DFT results

Crystal & Space group & System & Theory & Remark & Result & expt. \\
\hline
orthorhombic RbLiZnS$_{2}$ & F222 & - & GW (G0W0@HSE06) & - & calculated E$_{g}$ 4.50 eV & - \\
monoclinic RbBr$_{2}$Cl & Cm & (010)-oriented surface, 10.2 Å thin film & r2SCAN meta-GGA & doubtful: it includes the strain energy of another functional's geometry & E$_{surf}$ 0.11 J m-2 & - \\
trigonal InSnCrF$_{6}$ & P3 & - & r²SCAN+rVV10 & doubtful & elastic modulus C$_{33}$ 23.66 GPa; elastic modulus C$_{44}$ 17.17 GPa; largest single-site spin moment (m$_{max}$) 2.865 μB; Voigt-Reuss-Hill Poisson ratio ν$_{VRH}$ 0.285 & - \\
rhombohedral RbIrTe$_{2}$ & R$\bar{3}$m & (11$\bar{2}$0)-oriented surface, 10.3 Å thin film & r2SCAN meta-GGA & - & average nearest-neighbor distance 2.863 Å; vertical distance between the film's topmost and bottommost nuclei 9.645 Å; minimum nearest-neighbour distance 2.537 Å & - \\
PdAuNiSn2 & P3m1 & (11-20) surface, 8.7 Å film & DFT-LDA & doubtful: it includes the strain energy of another functional's geometry & E$_{surf}$ 1.28 J m-2 & - \\
CaZnCl4 & I41/a & - & PBEsol+D3(BJ) & doubtful & effective mass of electrons 0.44 mₑ & - \\
wurtzstannite Cu$_{2}$ZnSiSe$_{4}$ & - & Fe-for-Zn substitution, 1 of 4 replaced & HSE06 hybrid DFT & - & substitution energy 0.28 eV & - \\
monoclinic ScIn$_{2}$AlN$_{4}$ & P2/m & As-for-N substitution (next to 2 Al, 3 In and 1 Sc), 1 of 16 replaced & DD-r²SCANH & - & calculated largest energy gap near the Fermi level 2.038 eV; calculated gap between the highest occupied and lowest unoccupied levels 2.038 eV & - \\
tetragonal Sc$_{5}$Ir$_{4}$In & P4/mmm & (110)-oriented surface, 8.8 Å thin film & HSE06 hybrid DFT & doubtful: it includes the strain energy of another functional's geometry & E$_{surf}$ 1.88 J m-2 & - \\
Ca2Pd3Sb & P63/mmc & (10-10) surface, 9.7 Å film & TASK & - & calculated E$_{g}$ 0.00 eV & - \\
ZrBi & P213 & - & HSE06 hybrid DFT & - & density of states N(E) averaged over approximately E$_{F}$ ± 0.4 eV 0.387 states/eV per atom & - \\
tetragonal Zr$_{4}$NiCu & I422 & (100)-oriented surface, 6.5 Å thin film & r2SCAN meta-GGA & - & workfunction 3.15 eV & - \\
orthorhombic Ga$_{2}$Al$_{3}$As$_{4}$Sb & Imm2 & (010)-oriented surface, 8.2 Å thin film & r²SCAN-L & - & ionization potential 4.99 eV & - \\
TiAlPt10P2 & I4/mmm & - & PBEsol+DMFT & - & maximum PM-phase persistent d-shell moment 0.186 μB; largest instantaneous d-shell moment m$_{inst}$ 1.544 μB; quasiparticle mass enhancement factor m*/m$_{b}$ 1.060 & - \\
Ag & Fm-3m & Pb substituting for Ag, 1 in 27 & r²SCAN-L & doubtful: it includes the strain energy of another functional's geometry & substitution energy 0.31 eV & - \\
C40 NbGe$_{2}$ & - & (0001)-oriented surface, 9.0 Å thin film & HSE06 hybrid DFT & doubtful: it includes the strain energy of another functional's geometry & E$_{surf}$ 2.06 J m-2 & - \\
cubic ZrMnZn$_{4}$ & F$\bar{4}$3m & - & HSEsol & - & density of states N(E) averaged over approximately E$_{F}$ ± 0.4 eV 0.404 states/eV per atom; spin polarization near E$_{F}$ -38.33 %; largest single-site spin moment (m$_{max}$) 3.755 μB & - \\
monoclinic Zn$_{3}$Hg$_{4}$STe$_{6}$ & Cm & - & DFT (PBEsol) & - & E$_{form}$ -0.27 eV per atom & - \\
trigonal Y$_{3}$PTe$_{2}$ & P$\bar{3}$m1 & (10$\bar{1}$0)-oriented surface, 7.1 Å thin film & AM05 & - & density of states N(E) averaged over approximately E$_{F}$ ± 0.2 eV 0.838 states/eV per atom & - \\
tetragonal Ta$_{3}$Mn & P4/mmm & (110)-oriented surface, 8.8 Å thin film & HISS+SOC & - & calculated E$_{g}$ 0.00 eV & - \\
orthorhombic Ba$_{2}$HgAsBi & Cmc2$_{1}$ & (110)-oriented surface, 9.2 Å thin film & HSE06 hybrid DFT & - & calculated minimum direct band gap 1.068 eV & - \\
tetragonal BaAgSF & P4/nmm & - & r2SCAN meta-GGA & - & cell length a 4.246 Å; c lattice constant 9.364 Å & - \\
Ti$_{3}$Ir$_{2}$NiIn$_{2}$Al & - & slab model of the (010) surface, ca. 13 Å thick, in the ordered crystal's own setting, outermost In sites occupied by Pb & DFT (PBEsol) & - & calculated E$_{g}$ 0.00 eV & - \\
ramsdellite TiO$_{2}$ & - & - & DFT (PBEsol) & - & strong-absorption edge at α = 10 × 10⁴ cm⁻¹ 3.004 eV; index of refraction at 589 nm 2.717; absorption index k at 589 nm 0.000; index of refraction at 193 nm 2.270 & TiO2 (phase not stated): refractive index = 2.71 (polymorph) \\
orthorhombic YLuAu$_{6}$ & Pmm2 & - & HSE06 hybrid DFT & - & polycrystalline P-wave velocity 3.203 km/s; shear sound speed (polycrystalline) 1.478 km/s; elastic-constant Debye temperature T$_{D}$ 184.1 K & - \\
monoclinic HfZrS$_{2}$Se$_{2}$ & Pm & two-dimensional structure, 2-layer-thick film & optB88-vdW & doubtful & effective mass of electrons 0.45 mₑ & - \\
monoclinic La$_{6}$As$_{2}$SbBi$_{3}$ & C2/m & - & BEEF-vdW & - & density of states N(E) averaged over approximately E$_{F}$ ± 0.4 eV 0.217 states/eV per atom & - \\
monoclinic Ca$_{2}$AgGaN & P2$_{1}$/m & (001)-oriented surface, 14.7 Å thin film & N12 & doubtful: it includes the strain energy of another functional's geometry & E$_{surf}$ 0.59 J m-2 & - \\
Sc2Ir5P2 & P4/mmm & - & r2SCAN meta-GGA & - & density of states N(E) averaged over approximately E$_{F}$ ± 0.4 eV 0.337 states/eV per atom & - \\
orthorhombic CoPTe & Pca2$_{1}$ & (010)-oriented surface, 17.4 Å thin film & r2SCAN meta-GGA & - & E$_{surf}$ 0.61 J m-2 & - \\
hexagonal V$_{4}$InC$_{2}$As & P$\bar{6}$m2 & (11$\bar{2}$0)-oriented surface, 6.0 Å thin film & r2SCAN meta-GGA & - & average nearest-neighbor distance 2.140 Å; vertical distance between the film's topmost and bottommost nuclei 5.563 Å; minimum nearest-neighbour distance 1.915 Å & - \\
α-Li$_{2}$IrO$_{3}$ & - & - & DFT (PBEsol) & - & B$_{0}$ 128 GPa & bulk modulus = 106 GPa (single crystal, synchrotron single-crystal XRD to 3.8 GPa) \\